DFT results

When Ca3SeC3 in P-6m2, #187 (-2.25% uniaxial strain along [0001], other dimensions held) is calculated with SevenNet-l3i5 (machine-learned potential), the minimum optical phonon frequency ω_min at the Γ point (imaginary modes negative) is 82.13 1/cm.

When ordered ZnS0.25Se0.75 in Cm, #8 is calculated with DFT (PBEsol), the formation energy per atom is -0.7 eV atom⁻¹.

When trigonal BaSi2 (at 2 GPa) is calculated with TM, the average volume per atom is 24 Å^3/atom. In the lab, BaSi2 (P-3m1) at ambient pressure shows a volume of 25.20 Å³/atom (diffraction).

When ordered Cu2Si0.5Ge0.5S2Te in Cm, #8 is calculated with MACE-MPA-0 (machine-learned potential), the average volume per atom is 21 Å^3/atom.

When TaMoW2 in Fm-3m, #225 is calculated with mBEEF, the formation energy per atom is -0.1 eV atom⁻¹.

We ran rVV10 on InAl3P3N in P3m1, #156 and found that its average volume per atom is 20 Å^3/atom.

We ran HSEsol on CuAu-type CuInS2 and found that its computed bandgap energy is 1.2 eV. Experiment gives CuInS2 (I-42d) a band gap of 1.53 eV (bulk).

We ran rMS-RPBEl on Mg3Y2Lu in P4/mmm, #123 and found that its average volume per atom is 28 Å^3/atom.

When TiSnPt2S7Te in Cm is calculated with DFT (PBEsol), the arithmetic mean of the Voigt and Reuss shear moduli is 25.48 GPa, the Hill Young's modulus E_H is 65.11 GPa, the largest normal-mode wavenumber at the simulation cell's Brillouin-zone center is 411.0 1/cm, the ΔE_mix vs. Cm Sn2Pt2S7Te and Cm Ti2Pt2S7Te is 14.26 meV per atom, the Hill-averaged Poisson ratio is 0.278 and the aggregate compressional wave velocity V_P is 3.736 km s⁻¹.

We ran DFT (PBEsol) on Zr2Ta3Ir in R-3m, #166 (remark: without LO-TO splitting) and found that its top zone-centre optical mode is 249 1/cm.

We ran OFR2 on Zr3C2N in P-3m1, #164 and found that its density of states within about 0.2 eV of the Fermi energy is 0.179 states/eV per atom.

We ran DFT (r2SCAN) on W4C3 in Cmmm, #65 (on the lattice of V4C3) and found that its computed bandgap energy is 0.0 eV.

When Cd5HgS6 in P1, #1 is calculated with PET-OMat-S+D3(BJ) (machine-learned potential), the largest normal-mode wavenumber at the simulation cell's Brillouin-zone center is 316.2 1/cm and the ΔE_mix vs. P3221 HgS and P3221 CdS is 5.341 meV per atom.

We ran DFT (PBEsol) on hexagonal close-packed Ru (+3% uniaxial strain along [0001], other dimensions held) (remark: without LO-TO splitting) and found that its top zone-centre optical mode is 218 1/cm.

We ran PBEsol+DMFT on LaNiC2 in Amm2, #38 and found that its computed bandgap energy is 0.0 eV. Experiment gives it a band gap of 0 eV (a metal, no gap).

We ran PET-OMat-S+D3(BJ) (machine-learned potential) on Cd4PbS3Se2 in Imm2, #44 and found that its formation energy per atom is -0.6 eV atom⁻¹.